Computed values

| Compound | Space group | Case | Functional | Remark | Theoretical minimum direct band gap [eV] | expt. |
|---|---|---|---|---|---|---|
| yttrium oxide | #191 | - | GW (G0W0 from PBE) | - | 3.758 | Y2O3 (Ia-3): band gap = 5.6 eV (approximate) |
| half-Heusler YNiBi | #216 | - | PBEsol | doubtful | 0.752 | - |
| zinc-blende GaP | F-43m | - | GW (G0W0 from PBE) | - | 2.687 | smallest direct gap = 2.74 eV (gap at the Γ point) |
| indium monoselenide | #160 | - | HSE06@PBE | - | 0.889 | smallest direct gap = 1.35 eV (rhombohedral) |
| zincblende boron arsenide | - | (001)-plane biaxial strain: +0.5% | GFN1-xTB (tight binding) | - | 3.391 | unstrained BAs (zinc blende, F-43m): smallest direct gap = 4.12 eV (300 K, spectroscopic ellipsometry) |
| Cu3NbTe2S2 | #35 | constrained to the Cu3NbSe2S2 lattice | revPBE | - | 1.389 | - |
| Ca2ZnN2 | I4/mmm | - | HSE06@PBE | - | 1.953 | smallest direct gap = 1.9 eV (crystalline Ca2ZnN2, powder) |
| HgZn2S2Se | Imm2 | - | SCAN | - | 0.951 | - |
| HfPtS4 | #10 | - | GW (G0W0 from LDA) | - | 1.381 | - |
| K2BaMgP2O8 | #164 | - | HSE06@PBE | - | 7.488 | - |
| LiAgCl2 | #123 | - | TPSS | - | 3.910 | - |
| sodium niobate | #160 | +1.6% uniaxial strain parallel to [0001] | GW (G0W0 from PBE) | - | 5.094 | unstrained NaNbO3 (Pbcm): smallest direct gap = 4.45 eV (295 K, spectroscopic ellipsometry) |
| zincblende copper(I) bromide | - | - | B3LYP | - | 2.442 | band gap = 3.08 eV (direct) |
| ordered In0.5Ga0.5AlO3 | #146 | (10-10)-plane biaxial strain: -3% | PBE0@PBE | - | 5.634 | - |
| WMoS4 | P-6m2 | +1.2% uniaxial strain along [11-20] | revPBE | - | 1.496 | unstrained WMoS4 (alloy, P63/mmc): smallest direct gap = 1.92 eV (80 K, reflectance) |
| 1T-hafnium disulfide | - | - | PBEsol | - | 1.696 | - |